DFT results

Within DFT (r2SCAN), TiNbRu3Ga [Amm2] (-3% uniaxial strain along [001]) is found to have an a-axis lattice constant of 3.142 Å, a cell parameter along the b axis of 4.364 Å, a lattice parameter c of 12.61 Å, a D_calc of 9.871 g cm⁻³, an average distance from each atom to its closest neighbor of 2.600 Å and a shortest Nb–neighbor distance in the first coordination shell of 2.597 Å.

Within DFT (r2SCAN), YGaAl₂N₄ [Pmm2, orthorhombic] (+2.4% uniaxial strain along [010]) is found to have an a-axis lattice constant of 3.279 Å, a cell parameter along the b axis of 6.820 Å, a lattice parameter c of 4.413 Å, a D_calc of 4.520 g cm⁻³, an average distance from each atom to its closest neighbor of 1.963 Å and a shortest Al–neighbor distance in the first coordination shell of 1.909 Å.

Within hybrid DFT (HSE06), famatinite In₀.₂₅Ga₀.₇₅As (at 6 GPa) is found to have an a-axis lattice constant of 5.649 Å, a lattice parameter c of 11.28 Å, a D_calc of 5.756 g cm⁻³, an average distance from each atom to its closest neighbor of 2.422 Å, a shortest As–neighbor distance in the first coordination shell of 2.397 Å and a longest As–neighbour distance in the first coordination sphere of 2.559 Å.

Within DFT (PBEsol), TaWV₂C₄ [P2/m, monoclinic] is found to have an a-axis lattice constant of 5.198 Å, a cell parameter along the b axis of 3.026 Å, a lattice parameter c of 5.238 Å, a D_calc of 11.01 g cm⁻³, an average distance from each atom to its closest neighbor of 2.111 Å and a conventional unit cell angle β of 109.6 °.

Hf4C2SbTe [P-6m2] was studied in DFT (r2SCAN), where its a-axis lattice constant equals 3.476 Å, its lattice parameter c equals 13.35 Å, its D_calc equals 11.73 g cm⁻³ and its average distance from each atom to its closest neighbor equals 2.481 Å.

Within hybrid DFT (HSE06), monoclinic In₂Ge₂O₇ is found to have an a-axis lattice constant of 6.678 Å, a cell parameter along the b axis of 8.843 Å, a lattice parameter c of 4.951 Å, a D_calc of 5.668 g cm⁻³, an average distance from each atom to its closest neighbor of 1.812 Å and a conventional unit cell angle β of 102.6 °. Experimentally, it has a = 6.647, b = 8.773, c = 4.918 Å (300 K, X-ray diffraction, on the paper's own axes).

ordered Hg₀.₄Zn₀.₆Se₀.₈Te₀.₂ [R3m, rhombohedral] (at 8 GPa) was studied in DFT (r2SCAN), where its a-axis lattice constant equals 4.035 Å, its lattice parameter c equals 50.41 Å, its D_calc equals 7.294 g cm⁻³, its average distance from each atom to its closest neighbor equals 2.444 Å, its shortest Hg–neighbor distance in the first coordination shell equals 2.535 Å and its longest Hg–neighbour distance in the first coordination sphere equals 2.571 Å.

Within DFT (r2SCAN), Ta₂Fe [P3̄m1, trigonal] (at 2.5 GPa) is found to have an a-axis lattice constant of 4.404 Å, a lattice parameter c of 5.397 Å, a D_calc of 15.31 g cm⁻³, an average distance from each atom to its closest neighbor of 2.628 Å and a mean distance between the tantalum site and the 8 closest atoms of 2.701 Å.

LaAl2Si2 [P-3m1] (+1% biaxial strain in the (0001) plane) was studied in DFT (r2SCAN), where its a-axis lattice constant equals 4.268 Å, its lattice parameter c equals 6.989 Å, its D_calc equals 3.751 g cm⁻³, its average distance from each atom to its closest neighbor equals 2.645 Å, its shortest Si–neighbor distance in the first coordination shell equals 2.525 Å and its longest Si–neighbour distance in the first coordination sphere equals 2.542 Å.

Within DFT (r2SCAN), MnIr₃Al₂ [P3̄m1, trigonal] is found to have an a-axis lattice constant of 4.250 Å, a lattice parameter c of 5.219 Å, a D_calc of 13.95 g cm⁻³, an average distance from each atom to its closest neighbor of 2.592 Å and an average distance between Mn and its 8 nearest neighbours of 2.614 Å.

Within hybrid DFT (HSE06), Cu₆SnWSe₄S₄ [Imm2, orthorhombic] is found to have an a-axis lattice constant of 7.859 Å, a cell parameter along the b axis of 7.903 Å, a lattice parameter c of 11.15 Å, a D_calc of 5.411 g cm⁻³, an average distance from each atom to its closest neighbor of 2.336 Å and a shortest W–neighbor distance in the first coordination shell of 2.241 Å.

Within DFT (r2SCAN), Nb₂VRh [P4/mmm, tetragonal] (+1.5% biaxial strain in the (001) plane) is found to have an a-axis lattice constant of 3.203 Å, a lattice parameter c of 6.226 Å, a D_calc of 8.830 g cm⁻³, an average distance from each atom to its closest neighbor of 2.735 Å, a shortest V–neighbor distance in the first coordination shell of 2.722 Å and a longest V–neighbour distance in the first coordination sphere of 2.722 Å.

Within DFT (r2SCAN), K₃GeSe₃ [C2/m, monoclinic] is found to have an a-axis lattice constant of 9.085 Å, a cell parameter along the b axis of 12.91 Å, a lattice parameter c of 8.474 Å, a D_calc of 3.194 g cm⁻³, an average distance from each atom to its closest neighbor of 2.777 Å and a conventional unit cell angle β of 116.7 °. Experimentally, K3GeSe3 (phase not stated) has a density of 3.21 g/cm³ (single crystal, calculated from X-ray cell).

InAuAs₂ [P2/m, monoclinic] was studied in DFT (r2SCAN), where its a-axis lattice constant equals 4.651 Å, its cell parameter along the b axis equals 3.949 Å, its lattice parameter c equals 5.077 Å, its D_calc equals 8.550 g cm⁻³, its average distance from each atom to its closest neighbor equals 2.603 Å and its conventional unit cell angle β equals 106.0 °.

Within DFT (r2SCAN), ordered MgS₀.₅Se₀.₅ [P4̄m2, tetragonal] (+2.4% uniaxial strain along [001]) is found to have an a-axis lattice constant of 4.061 Å, a lattice parameter c of 5.926 Å, a D_calc of 2.713 g cm⁻³, an average distance from each atom to its closest neighbor of 2.493 Å, a shortest S–neighbor distance in the first coordination shell of 2.471 Å and a longest S–neighbour distance in the first coordination sphere of 2.471 Å.

marcasite-type RuN₂ (at 9 GPa) was studied in DFT (PBEsol), where its a-axis lattice constant equals 4.038 Å, its cell parameter along the b axis equals 4.822 Å, its lattice parameter c equals 2.640 Å, its D_calc equals 8.342 g cm⁻³, its average distance from each atom to its closest neighbor equals 1.567 Å and its shortest Ru–neighbor distance in the first coordination shell equals 2.023 Å. As measured, RuN2 (Pnnm) has a = 4.073, b = 4.888, c = 2.707 Å (on the paper's own axes).

Cd₂ZnSe₃ [Cc, monoclinic] was studied in hybrid DFT (HSE06), where its a-axis lattice constant equals 7.333 Å, its cell parameter along the b axis equals 12.74 Å, its lattice parameter c equals 7.315 Å, its D_calc equals 5.426 g cm⁻³, its average distance from each atom to its closest neighbor equals 2.534 Å and its conventional unit cell angle β equals 109.2 °.

Within DFT (r2SCAN), vacancy-ordered double perovskite Cs2PbCl6 [Fm-3m] is found to have an a-axis lattice constant of 10.54 Å, a D_calc of 3.891 g cm⁻³ and an average distance from each atom to its closest neighbor of 2.810 Å. As measured, Cs2PbCl6 (Fm-3m) has a = 10.44 Å (K2PtCl6 type (J1_1)).

In₄BSb₅ [R3m, rhombohedral] was studied in DFT (r2SCAN), where its a-axis lattice constant equals 4.472 Å, its lattice parameter c equals 55.24 Å, its D_calc equals 5.618 g cm⁻³ and its average distance from each atom to its closest neighbor equals 2.672 Å.

CaHfBi₂ [C2/m, monoclinic] was studied in DFT (r2SCAN), where its a-axis lattice constant equals 7.452 Å, its cell parameter along the b axis equals 4.304 Å, its lattice parameter c equals 7.826 Å, its D_calc equals 8.880 g cm⁻³, its average distance from each atom to its closest neighbor equals 3.052 Å and its average distance between Hf and its 6 nearest neighbours equals 3.001 Å.

Within DFT (r2SCAN), ordered Sr₀.₅Ca₀.₅O [P4/mmm, tetragonal] (at 2 GPa) is found to have an a-axis lattice constant of 3.520 Å, a lattice parameter c of 4.974 Å, a D_calc of 4.303 g cm⁻³, an average distance from each atom to its closest neighbor of 2.487 Å, a shortest O–neighbor distance in the first coordination shell of 2.487 Å and a longest O–neighbour distance in the first coordination sphere of 2.489 Å.

Within DFT (r2SCAN), Ga₄Al₂N₃P₃ [P3m1, trigonal] is found to have an a-axis lattice constant of 3.489 Å, a lattice parameter c of 17.30 Å, a D_calc of 4.259 g cm⁻³ and an average distance from each atom to its closest neighbor of 2.063 Å.

IrNi₂InC [P4/mmm, tetragonal] was studied in DFT (r2SCAN), where its a-axis lattice constant equals 3.932 Å, its lattice parameter c equals 4.004 Å, its D_calc equals 11.71 g cm⁻³, its average distance from each atom to its closest neighbor equals 2.136 Å and its average distance between C and its 6 nearest neighbours equals 1.978 Å.

Within hybrid DFT (HSE06), Ti₂PtNiGe₂ [R3m, rhombohedral] is found to have an a-axis lattice constant of 4.083 Å, a lattice parameter c of 20.04 Å, a D_calc of 8.520 g cm⁻³ and an average distance from each atom to its closest neighbor of 2.451 Å.

Within DFT (r2SCAN), Y₄ZnGa₃ [P4/mmm, tetragonal] is found to have an a-axis lattice constant of 5.042 Å, a lattice parameter c of 7.115 Å, a D_calc of 5.787 g cm⁻³ and an average distance from each atom to its closest neighbor of 3.083 Å.

ScSnIO6 [P312] (-1.2% biaxial strain in the (0001) plane) was studied in DFT (r2SCAN), where its a-axis lattice constant equals 5.296 Å, its lattice parameter c equals 5.208 Å, its D_calc equals 5.075 g cm⁻³, its average distance from each atom to its closest neighbor equals 1.979 Å, its shortest O–neighbor distance in the first coordination shell equals 1.888 Å and its longest O–neighbour distance in the first coordination sphere equals 2.097 Å.

Within DFT (r2SCAN), SrCaSb [I4/mmm, tetragonal] is found to have an a-axis lattice constant of 4.892 Å, a lattice parameter c of 17.34 Å, a D_calc of 3.993 g cm⁻³, an average distance from each atom to its closest neighbor of 3.351 Å and an average distance between Sr and its 13 nearest neighbours of 3.882 Å.

Within DFT (r2SCAN), Sr3STe2 [I4/mmm] is found to have an a-axis lattice constant of 4.619 Å, a lattice parameter c of 19.42 Å, a D_calc of 4.408 g cm⁻³ and an average distance from each atom to its closest neighbor of 3.148 Å.

Within DFT (r2SCAN), Zr₃RhGa₅ [P6̄2m, hexagonal] is found to have an a-axis lattice constant of 6.642 Å, a lattice parameter c of 4.048 Å, a D_calc of 7.786 g cm⁻³ and an average distance from each atom to its closest neighbor of 2.622 Å.

Within DFT (r2SCAN), MgC₂ [P4₂/mnm, tetragonal] (-0.5% biaxial strain in the (001) plane) is found to have an a-axis lattice constant of 3.917 Å, a lattice parameter c of 4.951 Å, a D_calc of 2.113 g cm⁻³, an average distance from each atom to its closest neighbor of 1.545 Å, a shortest C–neighbor distance in the first coordination shell of 1.244 Å and a longest C–neighbour distance in the first coordination sphere of 1.244 Å. In the lab, unstrained MgC2 (P42/mnm) shows a = 3.934, c = 5.021 Å (powder, diffraction) and a density of 2.073 g/cm³ (X-ray).

Within DFT (PBEsol), Mn₅Si [Cmmm, orthorhombic] (at 8 GPa) is found to have an a-axis lattice constant of 3.849 Å, a cell parameter along the b axis of 8.322 Å, a lattice parameter c of 3.855 Å, a D_calc of 8.144 g cm⁻³, an average distance from each atom to its closest neighbor of 2.368 Å and a shortest Mn–neighbor distance in the first coordination shell of 2.362 Å.

Bi₆WO₁₂ [R3̄, rhombohedral] was studied in DFT (r2SCAN), where its a-axis lattice constant equals 10.45 Å, its lattice parameter c equals 9.353 Å, its D_calc equals 9.185 g cm⁻³, its average distance from each atom to its closest neighbor equals 2.074 Å, its shortest Bi–neighbor distance in the first coordination shell equals 2.159 Å and its longest Bi–neighbour distance in the first coordination sphere equals 2.935 Å.